Calculated properties

r2SCAN predicts that CaAl2Se4 (Imma) has a calculated direct band gap of 3.48 eV.
r2SCAN gives MgPtI6 (P-31m) a V_zz(I) of 79.24 10²¹ V/m², an EFG asymmetry parameter η at I of 0.38 and a ¹²⁷I quadrupolar coupling constant C_Q of 1318.3 MHz.
r2SCAN+rVV10 predicts that WMoO6 (R3) has a total magnetic moment per atom of 0.00 Bohr magnetons per atom.
r2SCAN predicts that HfIr (P4/mmm) has a formation energy per atom of -0.96 eV atom⁻¹. In the lab, HfIr (phase not stated) shows a formation enthalpy of -196.1 kJ/mol (crystal structure not reported).
r2SCAN predicts that RbNaGe2I6 (P21) has a formation energy per atom of -0.81 eV atom⁻¹.
r2SCAN+rVV10 gives NaGaI4 (I-4) a V/N of 43.4 Å³/atom.
r2SCAN predicts that VAlB4 (Immm) has a r2SCAN harmonic volumetric specific heat at 298 K of 3.04 MJ/(m³·K).
PBE gives Mg3Ga (Pm-3m) a formation energy per atom of -0.08 eV atom⁻¹.
G₀W₀@r2SCAN gives SrHfS3 (Pnma) (start: r²SCAN) a minimum direct G0W0 band gap (r2SCAN starting point) of 1.84 eV and a lowest direct bandgap relative to the fundamental bandgap (one-shot GW from r2SCAN) of 0.00 eV.
GW (G₀W₀@r2SCAN) predicts that rubidium hydride (P63/mmc) has a calculated energy gap of 5.70 eV. As measured, RbH (Fm-3m) has a band gap of 4.91 eV (powder, optical transmission).
r2SCAN predicts that CdSbAsO6 (P312) has a V/N of 12.0 Å³/atom.
DD-r2SCANH with spin-orbit coupling predicts that KCuThTeS2 (Cmcm) has a DD-r2SCANH minimum direct gap minus fundamental gap of 0.00 eV.
PBEsol gives YbNiAl4 (Cmcm) a line resistivity at 8 nm linewidth and 300 K (square cross-section) of 16.6 micro-ohm cm.
PBEsol gives metaboric acid (P21) a calculated direct band gap of 7.16 eV.
DD-r2SCANH with spin-orbit coupling predicts that PbI2 (Fd-3m) has a calculated energy gap of 2.98 eV. When PbI2 (P-3m1) is measured, the band gap is 2.3 eV.
HSE06 with spin-orbit coupling gives orthorhombic palladium disulfide an offset of the lowest direct bandgap above the fundamental bandgap (HSE06 hybrid functional with spin–orbit interaction) of 0.87 eV and a HSE06 band gap reduction due to spin-orbit coupling of 0.00 eV.
r2SCAN+rVV10 gives CsCuMgTe2 (P2/m) a formation energy per atom of -0.89 eV atom⁻¹.
r2SCAN predicts that rubidium germanium chloride (P21/m) has a V/N of 31.2 Å³/atom. When RbGeCl3 (P21/m) is measured, the volume is 30.86 Å³/atom (diffraction).
r2SCAN+rVV10 predicts that Mg2RuH4 (Cmcm) has a calculated energy gap of 1.12 eV.
r2SCAN gives SrHgSn2O6 (R32) a formation energy per atom of -1.83 eV atom⁻¹.
r2SCAN predicts that Sr3(CN2)F4 (Cmmm) has a ρ of 3.85 g/cm³ and a crystal binding energy relative to isolated atoms of 5.46 eV atom⁻¹.
PBEsol predicts that SrNi2Ge (R-3m) has a phonon-limited resistivity along the most conductive direction at 300 K of 7.66 micro-ohm cm, a ρ_max/ρ_min over crystal directions of 12.43, an electron-phonon resistivity at 77 K in the Ziman approximation of 1.92 micro-ohm cm, a relative temperature coefficient of the electron-phonon resistivity, d(ln ρ)/dT, at 300 K of 0.36 % per K, a Drude relaxation time at 300 K of 15.0 fs and a PBEsol plasma energy of 5.43 eV.
r2SCAN+rVV10 gives KSbTe2 (R-3m) a ρ of 4.93 g/cm³, a decomposition energy ΔE_d (compound minus competing phases) of -12 meV per atom and a crystal binding energy relative to isolated atoms of 2.79 eV atom⁻¹.
r2SCAN+rVV10 gives Bi2O2(TeO3) (Aem2) (remark: without LO-TO splitting) a top zone-centre optical mode of 766 cm-1. In the lab, Bi2O2(TeO3) (Aem2) shows a highest zone-centre phonon of 762 cm⁻¹ (nanostructure, 20 nm, Raman).